Computed values

Q: What does SevenNet-l3i5 (machine-learned potential) give for Ag$_2$SbF$_8$ (space group C2/m)?
A: The lowest optical phonon frequency at Γ (imaginary shown as negative) is 32.37 cm-1.

Q: What does MACE-MPA-0 (machine-learned potential) give for a neutral Ge-site vacancy (site 7 of 11) in ordered Sn$_{0.0625}$Ge$_{0.6875}$Si$_{0.25}$ (space group P1) (32 atoms per supercell, pure elements as reference)?
A: The energy of formation is 2.2 eV.

Task: estimate the HISS result for RaAs$_2$O$_6$(10$\bar{1}$1) surface (space group P$\bar{3}$1m) (slab thickness = 10.4 Å) (remark: doubtful: it includes the strain energy of another functional's geometry).
Answer: surface energy per unit area 0.5 J/m^2

Task: estimate the HSE06 hybrid DFT result for Sn$_4$AgPd$_2$(10$\bar{1}$1) surface (space group R$\bar{3}$m) (slab thickness = 3.7 Å).
Answer: vacuum work function 4.3 eV

Q: What does rVV10 give for ordered Mo$_{0.5}$W$_{0.5}$Cl$_3$Br (space group Imm2)?
A: The atomic volume is 24 Å^3/atom.

Q: What does DFT (PBEsol) give for AgFe$_2$S$_3$ (space group Cmce)?
A: The E$_{form}$ is -0.3 eV atom⁻¹.

Task: estimate the PET-OMAD-S (machine-learned potential) result for a neutral Cu-site vacancy (next to 11 Cu and 1 P) in Cu$_8$P (space group I4/mmm) (27-atom simulation cell, P-rich chemical potentials).
Answer: energy of formation 0.9 eV

Task: estimate the HSE06 hybrid DFT result for Cd$_3$Se$_2$Te (space group Fdd2).
Answer: calculated VBM–CBM gap 1.4 eV

Task: estimate the HSE06+D3(BJ) result for a sheet of ZrSeTe (space group P63mc) (1 layer) (remark: doubtful: it includes the strain energy of another functional's geometry).
Answer: E$_{form}$ -1.1 eV atom⁻¹

Q: What does HSE06 hybrid DFT give for BiNa$_2$Cs(0001) surface (space group P$\bar{3}$m1) (slab thickness = 11.4 Å)?
A: The calculated lowest direct band-gap energy E$_{dir}$ is 0.326 eV.

Q: What does DFT (PBEsol) give for the (100) surface of ScV2 (space group I4/mmm) (7.9 Å film)?
A: The D(E) averaged from about 0.2 eV below to about 0.2 eV above E$_F$ is 1.409 states/eV per atom.

Task: estimate the OFR2 result for Cu$_4$Pd$_8$La (space group C2/m).
Answer: D(E) averaged from about 0.4 eV below to about 0.4 eV above E$_F$ 0.797 states/eV per atom

Task: estimate the HSE06 hybrid DFT result for Co incorporated on the Ni sublattice (site 2 of 3) in Ni$_5$Pt$_2$Fe$_3$ (space group P4/mmm) (Co doping level: 20%).
Answer: D(E) averaged from about 0.4 eV below to about 0.4 eV above E$_F$ 0.359 states/eV per atom, spin polarisation near the Fermi level -36.06 %, total spin moment m$_s$ of the cell 15.72 Bohr magnetons and maximum spin magnetic moment on a single atom 3.392 Bohr magnetons

Task: estimate the DFT (PBEsol) result for Ca incorporated on the Nb sublattice (6-fold site) in Nb$_3$Si$_2$ (space group P4/mbm) (substitution level 1/18).
Answer: ΔE$_{sub}$ 1.5 eV

Q: What does LDA+U give for Se incorporated on the S sublattice in CrRbS$_2$O$_8$ (space group P$\bar{3}$) (substitution level 1/6)?
A: The total spin moment m$_s$ of the cell is 9 Bohr magnetons and the maximum spin magnetic moment on a single atom is 2.850 Bohr magnetons.

Task: estimate the SevenNet-l3i5 (machine-learned potential) result for CdKRbO$_2$(110) surface (space group I4mm) (slab thickness = 11.3 Å).
Answer: surface energy per unit area 0.1 J/m^2

Task: estimate the HSE06 hybrid DFT result for ZrYGe(100) surface (space group P4/nmm) (slab thickness = 16.5 Å).
Answer: calculated VBM–CBM gap 0.0 eV

Task: estimate the DFT-LDA result for the (100) surface of LaAgCuGe2 (space group I-4m2) (4.3 Å film) (remark: doubtful: it includes the strain energy of another functional's geometry).
Answer: surface energy per unit area 1.4 J/m^2

Task: estimate the BLYP result for zircon-type scandium vanadate(110) surface (slab thickness = 9.6 Å).
Answer: calculated VBM–CBM gap 2.6 eV
In experiments on bulk ScVO4 (I41/amd), the optical gap is 3.49 eV (77 K, lowest band of the luminescence excitation spectrum).

Q: What does DFT (PBEsol) give for a neutral Li vacancy in Li2FeAlO4 (space group Pmn21) (32-atom cell)?
A: The mean outward displacement of first-shell atoms from the defect site is 0.153 Å and the maximum host-atom displacement is 0.202 Å.

Q: What does HISS give for a (001) film of MoIrAl (about 11 Å thick ({10-10} on the underlying hexagonal axes), with Ge for the outermost Al)?
A: The vacuum work function is 5.3 eV.

Task: estimate the DFT (PBEsol) result for Mg incorporated on the Zn sublattice in ZnBa$_2$Si$_3$ (space group Fmmm) (substitution level 1/4).
Answer: ΔE$_{sub}$ 0.6 eV

Q: What does HISS give for orthorhombic silicon diphosphide (space group Pnma)?
A: The calculated lowest direct band-gap energy E$_{dir}$ is 2.341 eV and the hole effective mass (harmonic mean over directions) is 0.708 m0.
Measurements on SiP2 (Pnma) find a smallest direct gap of 2.26 eV (orthorhombic layered, polarisation-resolved reflectance contrast).

Q: What does MACE-MPA-0 (machine-learned potential) give for a neutral Ge-site vacancy in CoFe$_4$Ge$_2$ (space group R$\bar{3}$m) (28 atoms per supercell, pure elements as reference)?
A: The energy of formation is 1.5 eV.

Task: estimate the SOGGA result for P incorporated on the C sublattice in SnSi$_4$CGe$_4$ (space group I$\bar{4}$m2) (substitution level 1/5).
Answer: D(E) averaged from about 0.4 eV below to about 0.4 eV above E$_F$ 0.174 states/eV per atom

Q: What does HSE06 hybrid DFT give for Sn$_2$FeBa$_3$O$_9$ (space group P$\bar{3}$m1)?
A: The E$_{form}$ is -2.1 eV atom⁻¹.

Task: estimate the HSE06 hybrid DFT result for a neutral Al-on-Sc antisite in Al$_9$Sc$_2$Mg (space group P4/mmm) (48 atoms per supercell, pure elements as reference) (remark: doubtful: it includes the strain energy of another functional's geometry).
Answer: energy of formation 2.4 eV

Task: estimate the HSE06 hybrid DFT result for a neutral Pb-site vacancy (next to 4 S and 2 Se) in Sn$_2$Pb$_3$SSe$_4$ (space group I4/mmm) (30 atoms per supercell, pure elements as reference) (remark: doubtful).
Answer: energy of formation 1.9 eV

Task: estimate the SevenNet-0 (machine-learned potential) result for Au incorporated on the Ni sublattice in NiMgSi (space group P4/nmm) (substitution level 1/8).
Answer: ΔE$_{sub}$ 1.1 eV

Q: What does DFT (PBEsol) give for Ir incorporated on the Pt sublattice (site 1 of 7) in Al$_5$Pt$_{11}$ (space group P2/m) (substitution level 1/22)?
A: The ΔE$_{sub}$ is 0.7 eV.

Q: What does DFT-LDA give for Ag incorporated on the Al sublattice in Heusler AlRu$_2$Nb (substitution level 1/8)?
A: The ΔE$_{sub}$ is 3.1 eV.

Q: What does HSE06 hybrid DFT give for As incorporated on the Si sublattice (8-fold site) in Pd$_6$BaSi$_4$ (space group P$\bar{6}$m2) (substitution level 1/12)?
A: The ΔE$_{sub}$ is 0.3 eV.